First-principles data

compound  symmetry  case  functional  remark  highest Γ-point phonon frequency [cm⁻¹]  measured
Pd4Cu3  No. 146  -  EAM (force field)  without LO-TO splitting  213  -
AgAu2TeSe3I  No. 8  +3% uniaxial strain along [001], other dimensions held  PET-OMAD-S (machine-learned potential)  without LO-TO splitting  210  -
MgHgS2  P3m1  -  r2SCAN  without LO-TO splitting  360  -
InGaO3 II  -  -2.25% uniaxial strain along [11-20]  r2SCAN  without LO-TO splitting  673  -
RhNiP  No. 216  -  PBEsol  without LO-TO splitting  353  -
alpha-VIr  No. 65  +2.4% uniaxial strain along [010]  PBEsol  without LO-TO splitting  336  -
Te  P3121  +1.5% shear strain between [0001] and [1-100]  optB88-vdW  without LO-TO splitting  127  unstrained Te (P3221): highest zone-centre phonon = 141 cm⁻¹ (Raman at room temperature)
Ba4N2HI  No. 166  -  r2SCAN  without LO-TO splitting  714  -
Rb2PbCd2Se4  C2/m  +2% uniaxial strain along [010]  PBEsol  without LO-TO splitting  197  -
VMo2CrO6  No. 146  -  PBEsol  without LO-TO splitting  692  -
SbSCl (antimony sulfochloride)  No. 156  -  rev-vdW-DF2  without LO-TO splitting  283  -
Pb2InO3F  P4/nmm  -  SevenNet-0 (machine-learned potential)  without LO-TO splitting  589  -
wurtzite InAs  P63mc  -  vdW-DF3-opt2  without LO-TO splitting  206  InAs (P63mc): highest zone-centre phonon = 217.2 cm⁻¹ (nanostructure, 78 K, Raman scattering)
BaWSe4  I41/a  -  PBEsol  without LO-TO splitting  317  -
ZnScAlSSe3  No. 1  -  r2SCAN  without LO-TO splitting  412  -
InGa4PAs4  No. 160  -0.75% biaxial strain in the (0001) plane  r2SCAN  without LO-TO splitting  364  -